* Sr2ZrRuO6 (C2/m, No. 12), -0.8% axial strain in the [001] direction: DFT (PBE) volume 13.3 Å³/atom
* Nb6AlAs (Pm-3, No. 200): DFT (PBEsol) volume 16.7 Å³/atom
* D0a NbNi3, +1.5% biaxial strain parallel to (001): r2SCAN meta-GGA volume 12.3 Å³/atom [lab value: unstrained NbNi3 (Pmmn): volume 12.32 Å³/atom (diffraction)]
* AlBN2 (P-3m1, No. 164): PBE+D4 volume 11.9 Å³/atom
* ordered Mg0.5Zn0.5O (R-3m, No. 166), -1.5% biaxial strain parallel to (0001): rigid-ion Morse (force field) volume 9.1 Å³/atom
* Fe2ScIn3S8 (R-3m), +0.75% biaxial strain in the (0001) plane: DFT (PBE) volume 21.6 Å³/atom
* In3GaAs4 (Amm2), at 8 GPa: MACE-MPA-0 (machine-learned potential) volume 25.2 Å³/atom
* ZrTi3Si2Ge2 (Pm), at 12 GPa: r2SCAN meta-GGA volume 15.0 Å³/atom
* ordered Si0.5Ge0.5 (Pmma, No. 51), -2% biaxial strain parallel to (100): PET-OMAD-S (machine-learned potential) volume 20.7 Å³/atom
* CdZnSeTe (P3m1): PET-OMAD-S (machine-learned potential) volume 28.1 Å³/atom
* PdIrSi2 (P21/m, No. 11): DFT (PBE) volume 14.9 Å³/atom
* Zn6SeS2Te3 (P31m, No. 157): PBEsol+D3 volume 23.9 Å³/atom
* MgZn5O6 (R3, No. 146), at 2 GPa: DFT (PBE) volume 12.1 Å³/atom
* ScZnAlO4 (R3m, No. 160): DFT (PBEsol) volume 10.8 Å³/atom
* TiAlO3 (R3c, No. 161): DFT-LDA volume 9.2 Å³/atom
* wurtzite CdSe (P63mc): DFT-LDA volume 27.0 Å³/atom [lab value: volume 28.05 Å³/atom (diffraction)]
* ordered Ge0.25Si0.75O2 (Cmmm, No. 65), -0.8% biaxial strain parallel to (001): DFT-LDA volume 8.0 Å³/atom
* HfZrTi2N4 (Cccm, No. 66): MACE-MPA-0 (machine-learned potential) volume 10.8 Å³/atom
* Na3LiNb4O12 (C2, No. 5), +0.75% biaxial strain parallel to (001): DFT (PBEsol) volume 13.6 Å³/atom
* CoPt2NiSi4 (Pm, No. 6), +2% axial strain in the [001] direction: PET-OMat-S (machine-learned potential) volume 13.6 Å³/atom
* ScLuAl2O6 (P21/c, No. 14), at 3 GPa: PET-MAD-S 1.6 (machine-learned potential) volume 10.8 Å³/atom
* H4MnO2Cl2 (C2/m, No. 12): SevenNet-l3i5 (machine-learned potential) (remark: not the ground state) volume 14.1 Å³/atom [lab value: volume 13.22 Å³/atom (diffraction)]
* MgSr2TeO6 (P4/mmm, No. 123), P4/mmm configuration, 67% heteroatomic pairs: DFT (PBEsol) volume 12.7 Å³/atom
* SiGeO4 (I41md), +1% uniaxial strain along [001]: rigid-ion Morse (force field) volume 8.9 Å³/atom